DFT results

Compound & Symmetry & Case & experiment & Theory & Volume per atom [Å³ per atom] \\
\hline
B32 LiAl & - & (110) plane strained biaxially by +1.5% & - & r²SCAN+D3(BJ)-ATM & 16.1 \\
intermetallic ZnAg & I41/amd & - & ZnAg (Pm-3m): volume 15.72 Å³/atom (diffraction) & DFT-HSE06 & 16.1 \\
YSc3In2N6 (yttrium scandium indium nitride) & P3m1 & (10-10) plane strained biaxially by +3% & - & PET-OMat-S (machine-learned potential) & 13.1 \\
Ta5Ge & Cmmm & - & - & PET-OMAD-S (machine-learned potential) & 17.1 \\
CaPdAlSi2 (calcium palladium aluminum silicide) & I-4m2 & (100) plane strained biaxially by +3.6% & - & r²SCAN+SOC & 18.4 \\
intermetallic Mn2SnNi9 & P-3m1 & - & - & MACE-MPA-0 (machine-learned potential) & 11.9 \\
intermetallic AuZn & P-6m2 & - & AuZn (Pm-3m): volume 16.23 Å³/atom (diffraction) & rev-vdW-DF2 & 18.7 \\
Ti2NbCN2 & Imm2 & - & - & HSE03 & 10.0 \\
In2B2P3As & R3m & - & - & DFT (LDA) & 17.8 \\
intermetallic Nb2Ta & C2/m & - & - & r²SCAN+SOC & 18.0 \\
YLaAl2Si2 (yttrium lanthanum aluminum silicide) & P-3m1 & - & - & WC & 21.0 \\
Ga3AlN3Sb & Cm & (001) plane strained biaxially by +1.2% & - & DFT-HSE06 & 14.6 \\
Al4NP3 & R3m & - & - & DFT-r2SCAN & 17.8 \\
intermetallic YHfTiIr2 & F222 & - & - & DFT (LDA) & 19.6 \\
Ga7As4Sb3 & R3m & - & - & PET-OMat-S+D3(BJ) (machine-learned potential) & 25.4 \\
InB4P5 & R3m & - & - & rev-vdW-DF2 & 14.4 \\